Q: What does r²SCAN give for TaCuAg2Te4(211) surface (P-42m) (remark: may be polar)?
A: The surface formation energy is 0.51 J/m2.

Task: estimate the r²SCAN result for AlZn2AgSe4(102) surface (I-42m).
Answer: valence band maximum below the vacuum level 5.89 eV

Q: What does G₀W₀@r2SCAN (with r2SCAN's spin-orbit coupling added) give for In3AsS3 (Cm)?
A: The calculated lowest direct G₀W₀ quasiparticle gap including SOC is 1.57 eV and the calculated Eg,dir − Eg (G0W0+SOC) is 0.06 eV.

Task: estimate the an optimally tuned hybrid with spin-orbit coupling result for GaMg2SbO6 (R3).
Answer: calculated energy band gap 6.15 eV

Q: What does r2SCAN+U give for CuTi2O10P2 (P21/c)?
A: The highest Γ-point phonon frequency without LO–TO splitting is 1160 cm-1, the fraction of the total IR intensity in the strongest line is 17 %, the IR intensity of the strongest mode is 3501 km/mol per formula unit and the ΣI_IR/V (all modes) is 114.41 km/mol per Å³.

Q: What does r2SCAN+U give for Ho2Mn2O7 (Fd-3m) (remark: 4f moments left out)?
A: The maximum on-site magnetic moment is 2.70 Bohr magnetons, the saturation magnetisation μ_0M_s is 0.58 T and the energy of the lowest non-ferromagnetic order relative to the ferromagnetic state is 5 meV per magnetic atom.
When it is measured, the saturation moment per atom is 1.127 μB (powder, SQUID saturation magnetisation at 5 K).

Q: What does HSE give for AgCdAlTe3 (Cm)?
A: The calculated energy band gap is 1.28 eV.

Q: What does HSE give for NbO5P (P4/nmm)?
A: The atomic volume is 12.2 Å3/atom.
Measurements on NbO5P (P4/n) find a volume of 11.97 Å³/atom (298 K, diffraction).